Computed values

InAgMgTe3 (space group Cm) (on the lattice of MgAgGaTe3) was studied in HSE06, where its calculated lowest direct bandgap equals 1.389 eV.
Within WC, CaSr2BaTe4 (space group P2/m) is found to have a calculated lowest direct bandgap of 1.508 eV.
Within HSE06, KIF2 (space group P6_3/mmc) (-3% biaxial strain in the (10-10) plane) is found to have a calculated lowest direct bandgap of 3.028 eV, a ΔE vs. the undeformed cell of 4.640 meV atom⁻¹ and an average in-plane stress (tensile positive) of -0.950 GPa.
Within LDA, ordered ZnS0.5Se0.5 (space group P-4m2) (+0.8% biaxial strain in the (001) plane) is found to have a calculated lowest direct bandgap of 1.613 eV.
Within evGW@r²SCAN, AgNaF6 (space group R-3) (+1% uniaxial strain along [1-100]) is found to have a calculated lowest direct bandgap of 6.808 eV.
Within PBEsol, ordered In0.2Al0.8N (space group Imm2) (-3% biaxial strain in the (001) plane) is found to have a calculated lowest direct bandgap of 2.142 eV. When In0.2Al0.8N (alloy, P63mc) is measured, the band gap is 4.24 eV (film, along c, 300 K, spectroscopic ellipsometry).
ordered Hg0.25Zn0.75Se (space group Amm2) was studied in r²SCAN, where its calculated lowest direct bandgap equals 0.876 eV.
Within DD-PBE0, As4SiS8 (space group F-43m) (at 2 GPa) is found to have a calculated lowest direct bandgap of 2.216 eV.
YTeH (space group P-6m2) (-1.2% uniaxial strain along [0001]) was studied in DD-RSH-CAM, where its calculated lowest direct bandgap equals 2.154 eV.
Within N12-SX, SO2 (space group P1) is found to have a calculated lowest direct bandgap of 4.950 eV.
AgZn2GaTe4 (space group I-42m) was studied in HSE06, where its calculated lowest direct bandgap equals 1.623 eV and its reciprocal of the direction-averaged inverse hole effective mass equals 0.277 m_0.
BiSrAsO6 (space group P312) was studied in r²SCAN, where its calculated lowest direct bandgap equals 2.339 eV.
Within HSE06, InHCl (space group I4/mmm) (at 4 GPa) is found to have a calculated lowest direct bandgap of 3.196 eV.
Cu2CaSiS4 (space group I-42m) (on the lattice of SrCu2SiS4) was studied in LDA, where its calculated lowest direct bandgap equals 1.449 eV.
epsilon-InSe (+1% uniaxial strain along [11-20]) was studied in HSE06+D3, where its calculated lowest direct bandgap equals 1.142 eV, its ΔE vs. the undeformed cell equals 0.542 meV atom⁻¹ and its uniaxial stress σ (positive in tension) equals 0.581 GPa. Measurements on unstrained InSe (P-6m2) find a band gap of 1.31 eV (4 K, near-band-edge photoluminescence peak).
Within OFR2, PdSrH6 (space group R-3m) (-1.5% uniaxial strain along [0001]) is found to have a calculated lowest direct bandgap of 2.599 eV.
Within PBEsol, Mg2Hg5S7 (space group R3m) (+1.5% shear strain between [0001] and [1-100]) (remark: doubtful: the gap is so narrow that the bands may be crossed or inverted) is found to have a calculated lowest direct bandgap of 0.060 eV.
Within M06-HF, Ag2BiGaO4 (space group P-3m1) is found to have a calculated lowest direct bandgap of 9.004 eV.
Within HSE06@PBE, defect chalcopyrite CdGa2S4 (space group I-4) is found to have a calculated lowest direct bandgap of 3.272 eV. In the lab, CdGa2S4 (I-4) shows a smallest direct gap of 3.25 eV (thiogallate, 300 K, forbidden transition, optical).
CuBS2 (space group I-42d) (+1.5% uniaxial strain along [001]) was studied in DD-RSH-CAM, where its calculated lowest direct bandgap equals 3.182 eV. In the lab, CuBS2 (I-42d) shows an optical gap of 3.61 eV (at an unstated temperature, by diffuse reflectance, on a powder).
Within GW (G0W0@HSE06), chalcopyrite ZnGeAs2 is found to have a calculated lowest direct bandgap of 1.290 eV. Experimentally, it has a band gap of 1.16 eV (thermal gap, extrapolated to 0 K, conductivity).
Within GAM, HfCdN2 (space group R-3m) is found to have a calculated lowest direct bandgap of 1.435 eV.
AuAg3CsRbP2 (space group Cm) was studied in HISS+SOC, where its calculated lowest direct bandgap equals 1.668 eV.
Within r²SCANh, YInNa2IBr5 (space group P1) is found to have a calculated lowest direct bandgap of 4.063 eV.